Simulation summary

Within HSE03, aluminium nitride (AlN) (space group Fm-3m, no. 225) is found to have a calculated smallest direct gap of 6.934 eV. As measured, AlN (F-43m) has a smallest direct gap of 5.93 eV (film, spectroscopic ellipsometry).

Ba3Ca2Bi3 (space group P-4m2, no. 115) was studied in MACE-MPA-0 (machine-learned potential), where its ΔE_f equals -0.65 eV per atom.

In6GaSbAs6 (space group R3m, no. 160) was studied in DFT (r2SCAN), where its volume per atom equals 28.6 A^3/atom.

Within DFT-PBEsol, Ti2MoMn (space group P2/m, no. 10) is found to have a ΔE_f of -0.07 eV per atom.

Within DFT (LDA), GaTe (space group R3m) is found to have a relative energy vs. the P63/mmc polymorph of -1.88 meV per atom.

NiAs-type AlP (space group P63/mmc) was studied in DFT (LDA), where its lowest zone-center optical phonon frequency (negative if imaginary) equals 189.3 1/cm.

SnSi2CGe2 (space group I-4m2) (+1.6% biaxial strain in the (001) plane) was studied in DFT (r2SCAN), where its calculated E_g equals 0.00 eV.

Within PET-OMat-S (machine-learned potential), TaBiV2O10 (space group Pm, no. 6) is found to have a volume per atom of 14.2 A^3/atom.

wurtzite SiGe (space group P63mc) (+3.6% biaxial strain in the (0001) plane, other dimensions held) was studied in DFT (r2SCAN), where its average distance from each atom to its closest neighbor equals 2.438 angstrom, its shortest Si nearest-neighbour distance equals 2.438 angstrom and its longest Si bond length in the first coordination shell equals 2.464 angstrom.

InGa3S4 (space group P3m1, no. 156) (biaxially strained by +2% in the (0001) plane) was studied in vdW-DF-cx, where its average electron effective mass equals 0.17 m0.

In3AlP4 (space group P3m1, no. 156) was studied in DFT-PBEsol, where its volume per atom equals 24.1 A^3/atom.

Within r2SCAN+D4, SbAuS3 (space group R3c, no. 161) (at 0.5 gigapascals) is found to have a N(E_F) of 0.411 states/eV per atom.